DFT results

Within DFT (r2SCAN), Ti4Au2SiC2 (R3m) is found to have a theoretical band gap of 0.0 eV.

Within DD-RSH-CAM with spin-orbit coupling, copper beryllium gallium telluride (CuBe2GaTe4) (I-4) is found to have a theoretical band gap of 1.6 eV.

Within DFT (r2SCAN), AgPb2Nb3O10 (P3m1) is found to have a theoretical band gap of 1.0 eV.

Within DFT (r2SCAN), lanthanum copper titanium oxide (LaCu3Ti4O12) (Im-3) is found to have a theoretical band gap of 0.0 eV.

Ca3CoO4 (I-43m) was studied in hybrid DFT (HSE06), where its theoretical band gap equals 4.2 eV.

Within hybrid DFT (HSE06), cesium neodymium telluride (CsNdTe2) (Fd-3m) (remark: 4f levels left out) is found to have a theoretical band gap of 1.7 eV.

Within DFT (r2SCAN), CLu2MgSi (Cmcm) is found to have a theoretical band gap of 0.0 eV.

Within hybrid DFT (HSE06), Li2BaSnS4 (I-42m) is found to have a theoretical band gap of 3.6 eV. In the lab, it shows a band gap of 3.07 eV (powder).

NaHf2TaAl10Si (P4/nmm) was studied in DFT (r2SCAN), where its theoretical band gap equals 0.0 eV.

UMnPt6 (P4/mmm) was studied in DFT (r2SCAN), where its theoretical band gap equals 0.0 eV.

Within hybrid DFT (HSE06), copper nickel aluminum bromide (CuNiAlBr6) (R3) is found to have a theoretical band gap of 3.0 eV.

Within GW (G0W0@r²SCAN), silicon monoselenide (P21/c) (start: r²SCAN) is found to have a theoretical band gap of 1.5 eV.

cobalt scandium oxide (CoSc3O6) (R-3) was studied in DFT (r2SCAN), where its theoretical band gap equals 2.2 eV.

Within r²SCAN+rVV10, BeSb2Sr4Te2 (P42/mmc) is found to have a theoretical band gap of 0.8 eV.

ordered SnTe0.25S0.75 (Pm) was studied in hybrid DFT (HSE06), where its theoretical band gap equals 0.7 eV.

WMn4Sn4 (C2/m) was studied in DFT (r2SCAN), where its theoretical band gap equals 0.0 eV.

Within hybrid DFT (HSE06), BaFGeIn (P4/nmm) is found to have a theoretical band gap of 0.0 eV.

rubidium aluminum tungstate (P-3m1) was studied in DD-r²SCANH with spin-orbit coupling, where its theoretical band gap equals 8.4 eV.

wurtz-stannite Cu2MgSe4Si was studied in hybrid DFT (HSE06), where its theoretical band gap equals 2.1 eV.

Within hybrid DFT (HSE06), silver aluminum fluoride (AgAlF6) (R-3) is found to have a theoretical band gap of 2.9 eV.

Within hybrid DFT (HSE06), Cu5Nb4O4Rb7Te12 (P42/mcm) is found to have a theoretical band gap of 1.4 eV.

AsO5Ta (Cmc21) was studied in hybrid DFT (HSE06), where its theoretical band gap equals 5.2 eV.

Ta2NiRu intermetallic (Cmcm) was studied in DFT (r2SCAN), where its theoretical band gap equals 0.0 eV.

Within DFT (r2SCAN), rhodium gallium antimonide (Rh3GaSb) (Pnma) is found to have a theoretical band gap of 0.0 eV.